DFT results

| compound | space group | theory | cell volume per atom [Å³/atom] | expt. |
|---|---|---|---|---|
| Co$_{2}$Si$_{2}$Y | I4/mmm | r²SCAN | 14 | - |
| BrLaMoO$_{4}$ | P-1 | r²SCAN | 20 | - |
| Be$_{2}$CGa | P-3m1 | r²SCAN | 10 | - |
| Ba$_{2}$Ge$_{4}$Ni$_{5}$ | C2/m | r²SCAN | 19 | - |
| UTa3 | Fm-3m | r²SCAN | 19 | - |
| Br$_{3}$RbTl | C2/m | r2SCAN+rVV10 | 38 | - |
| Mn$_{4}$S$_{5}$Zn | I-4 | r2SCAN+rVV10 | 21 | - |
| RbClO4 | I-42m | rev-vdW-DF2 | 19 | RbClO4 (Pnma): volume 16.82 Å³/atom (diffraction) |
| F$_{6}$KTa | Cmme | r²SCAN | 14 | - |
| ScNaI4 | Cmcm | r2SCAN+rVV10 | 41 | - |
| BaBi$_{2}$Li$_{2}$Sr | P-3m1 | r²SCAN | 32 | - |
| BrK$_{3}$MnO$_{3}$ | P6$_{3}$/m | r²SCAN | 22 | - |
| Ir$_{2}$RuS$_{4}$ | C2/m | r²SCAN | 16 | - |
| BiMn4O3(SeO3)3 | P1 | r2SCAN+U | 12 | - |
| CoLaO$_{6}$RaTi | R-3 | r2SCAN+U | 13 | - |
| LiCoF4 | P21/c | r2SCAN+U | 11 | volume 10.61 Å³/atom (diffraction) |